Simulation summary

According to GFN1-xTB (tight binding), Ga5PAs4 (R3m) has an elastic constant C44 of 27.92 GPa, a Poisson's ratio (Hill average) of 0.274, a Vickers hardness (empirical estimate) of 4.727 GPa, a longitudinal speed of sound in a polycrystal of 4.595 km/s, a transverse speed of sound in a polycrystal of 2.564 km/s and an elastic Debye temperature of 295.9 K.
According to PET-OMAD-S (machine-learned potential), Ag₆InSi (P4/mmm) has an elastic constant C44 of 31.31 GPa, a Poisson's ratio (Hill average) of 0.405, a longitudinal speed of sound in a polycrystal of 3.690 km/s, a transverse speed of sound in a polycrystal of 1.474 km/s and an elastic Debye temperature of 193.6 K.
According to PBEsol, NiO (R3̄m) has an elastic constant C44 of 104.5 GPa, a largest spin moment on one atom of 1.264 μB, a Poisson's ratio (Hill average) of 0.345, a longitudinal speed of sound in a polycrystal of 6.787 km/s, a transverse speed of sound in a polycrystal of 3.301 km/s and an elastic Debye temperature of 536.0 K. Experimentally, it has an ordered moment of 2 μB (rhombohedral, for Ni, neutron diffraction), a Poisson's ratio of 0.278 (trigonal, single crystal, 296 K, Hill average from single-crystal constants, ultrasonic pulse), a longitudinal speed of sound of 6.58 km/s (trigonal, single crystal, 296 K, Hill average from single-crystal constants, ultrasonic pulse), a transverse speed of sound of 3.651 km/s (trigonal, single crystal, 296 K, Hill average from single-crystal constants, ultrasonic pulse) and a Debye temperature of 579.2 K (trigonal, single crystal, 296 K, from elastic constants, ultrasonic pulse).
At the SevenNet-0 (machine-learned potential) level, La₅O₉Y (P3m1) shows an elastic constant C44 of 48.26 GPa, a Poisson's ratio (Hill average) of 0.400, a longitudinal speed of sound in a polycrystal of 4.757 km/s, a transverse speed of sound in a polycrystal of 1.939 km/s and an elastic Debye temperature of 258.4 K.
According to SevenNet-0 (machine-learned potential), B₄LaNi₃O₁₂ (R32) has an elastic constant C44 of 25.15 GPa, a Poisson's ratio (Hill average) of 0.413, a longitudinal speed of sound in a polycrystal of 5.212 km/s, a transverse speed of sound in a polycrystal of 2.005 km/s and an elastic Debye temperature of 308.7 K.
According to PET-OMat-S (machine-learned potential), Al₂MnW (P4/mmm) has an elastic constant C44 of 107.4 GPa, a Poisson's ratio (Hill average) of 0.276, a longitudinal speed of sound in a polycrystal of 5.279 km/s, a transverse speed of sound in a polycrystal of 2.937 km/s and an elastic Debye temperature of 399.1 K.
At the r2SCAN+D3(BJ) level, GaInSb₂ (P3m1) (remark: doubtful) shows an elastic constant C44 of 21.78 GPa, a Poisson's ratio (Hill average) of 0.274, a Vickers hardness (empirical estimate) of 3.948 GPa, a longitudinal speed of sound in a polycrystal of 3.857 km/s, a transverse speed of sound in a polycrystal of 2.153 km/s and an elastic Debye temperature of 226.0 K.
At the GFN1-xTB (tight binding) level, As₅Ga₅InSb (P3m1) shows an elastic constant C44 of 19.64 GPa, a Poisson's ratio (Hill average) of 0.314, a Vickers hardness (empirical estimate) of 3.741 GPa, a longitudinal speed of sound in a polycrystal of 4.151 km/s, a transverse speed of sound in a polycrystal of 2.160 km/s and an elastic Debye temperature of 246.1 K.
At the PET-OMAD-S (machine-learned potential) level, La₂LiNaSe₄ (P4/mmm) shows an elastic constant C44 of 10.85 GPa.
At the r²SCAN level, L12 NbZn₃ shows an elastic constant C44 of 97.36 GPa, a Poisson's ratio (Hill average) of 0.254, a longitudinal speed of sound in a polycrystal of 5.471 km/s, a transverse speed of sound in a polycrystal of 3.143 km/s and an elastic Debye temperature of 422.6 K.
At the GFN1-xTB (tight binding) level, r-BN shows an elastic constant C44 of 0.45 GPa.
At the PET-OMAD-S (machine-learned potential) level, C₂HfSi (P6₃mc) shows an elastic constant C44 of 28.71 GPa, a Poisson's ratio (Hill average) of 0.347, a longitudinal speed of sound in a polycrystal of 5.722 km/s, a transverse speed of sound in a polycrystal of 2.769 km/s and an elastic Debye temperature of 393.5 K.
According to PBE, Hf₅N₈Si (F4̄3m) has an elastic constant C44 of 109.2 GPa, a Poisson's ratio (Hill average) of 0.294, a longitudinal speed of sound in a polycrystal of 6.112 km/s, a transverse speed of sound in a polycrystal of 3.304 km/s and an elastic Debye temperature of 473.2 K.
At the MACE-MPA-0 (machine-learned potential) level, As₃Ga₇N₃Sb (R3m) shows an elastic constant C44 of 26.29 GPa.
At the SevenNet-0 (machine-learned potential) level, AsBiCu₄Li₂O₈ (P4mm) shows an elastic constant C44 of 21.49 GPa and a Poisson's ratio (Hill average) of 0.364.
At the SevenNet-l3i5 (machine-learned potential) level, Co2GaSn (P4/mmm) (remark: doubtful: it relaxed to a cell whose proportions differ from the given one's by over 8%) shows an elastic constant C44 of 30.00 GPa, a Poisson's ratio (Hill average) of 0.368, a longitudinal speed of sound in a polycrystal of 4.504 km/s, a transverse speed of sound in a polycrystal of 2.059 km/s and an elastic Debye temperature of 288.3 K.
At the PET-MAD-S 1.6 (machine-learned potential) level, ZrSi4C5 (I-4) shows an elastic constant C44 of 134.9 GPa, a Poisson's ratio (Hill average) of 0.283, a longitudinal speed of sound in a polycrystal of 9.320 km/s, a transverse speed of sound in a polycrystal of 5.130 km/s and an elastic Debye temperature of 757.0 K.
According to SevenNet-l3i5 (machine-learned potential), Al₂GaInSe₆ (R3) has an elastic constant C44 of 7.88 GPa, a Poisson's ratio (Hill average) of 0.410, a longitudinal speed of sound in a polycrystal of 3.692 km/s, a transverse speed of sound in a polycrystal of 1.440 km/s and an elastic Debye temperature of 171.1 K.
According to PET-MAD-S 1.6 (machine-learned potential), IRb (P6₃/mmc) (at 1 GPa) has an elastic constant C44 of 12.53 GPa.
According to PBEsol, rock-salt HfB (Fm-3m) has an elastic constant C44 of 56.90 GPa, a Poisson's ratio (Hill average) of 0.282, a longitudinal speed of sound in a polycrystal of 5.181 km/s, a transverse speed of sound in a polycrystal of 2.854 km/s and an elastic Debye temperature of 395.0 K.
At the SevenNet-0 (machine-learned potential) level, BiNaO₈Ti₄ (R3m) shows an elastic constant C44 of 12.24 GPa, a Poisson's ratio (Hill average) of 0.399, a longitudinal speed of sound in a polycrystal of 5.443 km/s, a transverse speed of sound in a polycrystal of 2.235 km/s and an elastic Debye temperature of 325.8 K.
At the PBEsol level, β-Sn3N4 (P63/m) shows an elastic constant C44 of 33.78 GPa, a Poisson's ratio (Hill average) of 0.375, a Vickers hardness (empirical estimate) of 4.735 GPa, a longitudinal speed of sound in a polycrystal of 5.155 km/s, a transverse speed of sound in a polycrystal of 2.306 km/s and an elastic Debye temperature of 303.7 K. Experimentally, Sn3N4 (Fd-3m) has a nanoindentation hardness of 13 GPa (polycrystal, load 0.003 N, nanoindentation).
According to PBEsol, fcc Cu has an elastic constant C44 of 92.08 GPa. Experimentally, Cu (Fm-3m) has a C44 of 75.6 GPa (fcc, single crystal, 298 K).
At the PET-MAD-S 1.6 (machine-learned potential) level, Al₃N₈Sc₅ (P3m1) shows an elastic constant C44 of 76.00 GPa, a Poisson's ratio (Hill average) of 0.344, a longitudinal speed of sound in a polycrystal of 8.265 km/s, a transverse speed of sound in a polycrystal of 4.034 km/s and an elastic Debye temperature of 576.1 K.